DFT results

Calculations on Li5O5Sb (C2/m) with r²SCAN, without spin-orbit coupling, over all directions yield a CBM effective mass of 0.56 m_0. Calculations on AlB4NP4 (R3m) with HSE06 with spin-orbit coupling where it matters, over all directions yield a CBM effective mass of 0.40 m_0. With HSE06 with spin-orbit coupling where it matters, over all directions, we obtain for NaSbSe2 (Fd-3m) (carriers: both) a CBM effective mass of 0.29 m_0. Calculations on CrS3Y (Pnma) with r²SCAN, over all directions yield a CBM effective mass of 0.99 m_0. With r²SCAN+rVV10, we obtain for AsBrCd2 (I-42d) a CBM effective mass of 0.12 m_0. With HSE06 with spin-orbit coupling where it matters, we obtain for Sr4Bi2Te (I-42d) (carriers: both) a CBM effective mass of 0.13 m_0. With HSE06 with spin-orbit coupling where it matters, over all directions, we obtain for Ag2FNb3S5 (P63cm) (carriers: both) a CBM effective mass of 0.42 m_0. With r²SCAN, without spin-orbit coupling, over all directions, we obtain for GeO6Zr2 (Pbcn) a CBM effective mass of 1.61 m_0. With HSE06 with spin-orbit coupling where it matters, over all directions, we obtain for Ga4N4OZn (P63mc) a CBM effective mass of 0.22 m_0. With r²SCAN, over all directions, we obtain for AsBaCa2Cd5MgP5 (Cm) a CBM effective mass of 0.18 m_0. Calculations on Cu2GaP3S3Si2Zn (P2) with HSE06 with spin-orbit coupling where it matters, over all directions yield a CBM effective mass of 0.39 m_0. With HSE06 with spin-orbit coupling where it matters, over all directions, we obtain for ScSbSe2S (I4/m) (carriers: electrons) a CBM effective mass of 0.70 m_0. Calculations on InSiPSe (P63mc) with HSE06 with spin-orbit coupling where it matters, over all directions yield a CBM effective mass of 0.37 m_0. With r²SCAN+rVV10, without spin-orbit coupling, over all directions, we obtain for AlPSi (P3m1) a CBM effective mass of 0.35 m_0. Calculations on tetragonal AgI (P4/nmm) with r²SCAN+rVV10, without spin-orbit coupling, over all directions yield a CBM effective mass of 0.24 m_0. Experiment gives AgI (phase not stated) an electron mass of 0.53 m_e (weighted average over directions). Calculations on As3In5Se3 (Pmm2) with HSE06 with spin-orbit coupling where it matters, over all directions yield a CBM effective mass of 0.10 m_0. Calculations on HfTa6TeO20 (P-4m2) with r²SCAN, without spin-orbit coupling, over all directions yield a CBM effective mass of 0.72 m_0. Calculations on CsI3Sr (Cmcm) with r²SCAN, without spin-orbit coupling, over all directions yield a CBM effective mass of 0.63 m_0. With r²SCAN, without spin-orbit coupling, over all directions, we obtain for MgPbS8Sc4 (F-43m) a CBM effective mass of 0.76 m_0. Calculations on BC8PSi8 (P3m1) (carriers: electrons) with HSE06 with spin-orbit coupling where it matters, over all directions yield a CBM effective mass of 0.35 m_0. With HSE06 with spin-orbit coupling where it matters, over all directions, we obtain for As2CdMg2 (Fdd2) (carriers: both) a CBM effective mass of 0.10 m_0. Calculations on O8SnZr3 (P1) with DFT (r2SCAN) yield a CBM effective mass of 1.30 m_0. With HSE06 with spin-orbit coupling where it matters, over all directions, we obtain for O2SnZn (Pnnm) (carriers: electrons) a CBM effective mass of 0.37 m_0. Calculations on hexagonal H3NdO3 with HSE06 with spin-orbit coupling where it matters (remark: without spin-orbit coupling) yield a CBM effective mass of 0.59 m_0. With HSE06 with spin-orbit coupling where it matters, we obtain for TlGaO2 (Ima2) (carriers: electrons) a CBM effective mass of 0.49 m_0. With r²SCAN, without spin-orbit coupling, over all directions, we obtain for rutile GeO2 (P42/mnm) a CBM effective mass of 0.28 m_0. Calculations on anatase HfO2 with r²SCAN, without spin-orbit coupling, over all directions yield a CBM effective mass of 0.65 m_0. Calculations on I2OSr2 (Ibam) with r²SCAN, without spin-orbit coupling, over all directions yield a CBM effective mass of 0.52 m_0. With HSE06 with spin-orbit coupling where it matters, over all directions, we obtain for Hg3O6V2 (P-1) (carriers: electrons) a CBM effective mass of 0.62 m_0. With HSE06 with spin-orbit coupling where it matters, over all directions, we obtain for Be3SiAs2Se2 (P-4m2) a CBM effective mass of 0.44 m_0. Calculations on bismuthinite (Bi2S3) (Pnma) (carriers: electrons) with HSE06 with spin-orbit coupling where it matters yield a CBM effective mass of 0.66 m_0. In experiments on it, the electron mass is 0.76 m_e (polycrystal, 3.4e+19 carriers per cm³, 295 K). With DFT (r2SCAN), we obtain for Ga2Li2O5Zn (Cm) a CBM effective mass of 0.43 m_0.